[r²SCAN] tetragonal AgAuInPd (P4_2/mmc, no. 131): a-axis length = 4.163 Å, cell parameter along the c axis = 8.032 Å, D_calc = 12.55 g cm⁻³, average nearest-neighbor distance = 2.892 Å
[HSE] InAl5AsSb5 (P3m1), +3% biaxial strain in the (11-20) plane: a-axis length = 4.438 Å, cell parameter along the c axis = 21.95 Å, D_calc = 4.240 g cm⁻³, average nearest-neighbor distance = 2.658 Å, shortest As–neighbor distance in the first coordination shell = 2.506 Å, distance from As to its farthest first-shell neighbor = 2.721 Å
[HSE] orthorhombic Au2I4RbTl (I222, no. 23): a-axis length = 8.499 Å, cell parameter along the b axis = 8.939 Å, cell parameter along the c axis = 9.214 Å, D_calc = 5.653 g cm⁻³, average nearest-neighbor distance = 2.844 Å, mean interatomic distance between gold and its 3 nearest neighbouring atoms = 2.791 Å
[r²SCAN] hexagonal C2GaSeTi4 (P-6m2, no. 187): a-axis length = 3.167 Å, cell parameter along the c axis = 12.48 Å, D_calc = 5.578 g cm⁻³, average nearest-neighbor distance = 2.284 Å
[r²SCAN] Ga2STe2 (Imm2): a-axis length = 4.139 Å, cell parameter along the b axis = 12.02 Å, cell parameter along the c axis = 5.881 Å, D_calc = 4.845 g cm⁻³, average nearest-neighbor distance = 2.395 Å
[r²SCAN] orthorhombic GeNiTi (Pnma, no. 62): a-axis length = 6.232 Å, cell parameter along the b axis = 3.724 Å, cell parameter along the c axis = 7.098 Å, D_calc = 7.225 g cm⁻³, average nearest-neighbor distance = 2.437 Å; vs experiment: a = 6.244, b = 3.747, c = 7.147 Å (powder, experimental cell quoted from ICSD 53862, on the paper's own axes), density 7.11 g/cm³ (NiTiSi type, 293 K, X-ray density, X-ray diffraction)
[r²SCAN] orthorhombic CdO6PtSn2 (Cmmm, no. 65), ε_[001] = +0.75%, uniaxial: a-axis length = 7.478 Å, cell parameter along the b axis = 10.33 Å, cell parameter along the c axis = 3.271 Å, D_calc = 8.421 g cm⁻³, average nearest-neighbor distance = 2.065 Å, shortest O–neighbor distance in the first coordination shell = 2.003 Å
[r²SCAN] tetragonal Al4AsP3 (I-42m, no. 121), ε_[001] = -1.2%, uniaxial: a-axis length = 5.544 Å, cell parameter along the c axis = 10.91 Å, D_calc = 2.731 g cm⁻³, average nearest-neighbor distance = 2.377 Å, shortest P–neighbor distance in the first coordination shell = 2.365 Å, distance from P to its farthest first-shell neighbor = 2.375 Å
[r²SCAN] rhombohedral BaCaF2 (R-3m, no. 166): a-axis length = 4.383 Å, cell parameter along the c axis = 18.97 Å, D_calc = 3.400 g cm⁻³, average nearest-neighbor distance = 2.366 Å
[r²SCAN] trigonal CaTe3Y2 (P-3m1, no. 164): a-axis length = 4.416 Å, cell parameter along the c axis = 10.74 Å, D_calc = 5.498 g cm⁻³, average nearest-neighbor distance = 3.095 Å
[r²SCAN] Ca2PdH4 (I4/mmm): a-axis length = 3.552 Å, cell parameter along the c axis = 13.81 Å, D_calc = 3.634 g cm⁻³, average nearest-neighbor distance = 1.990 Å
[r²SCAN] cubic AuInNi (F-43m, no. 216): a-axis length = 6.007 Å, D_calc = 11.35 g cm⁻³, average nearest-neighbor distance = 2.601 Å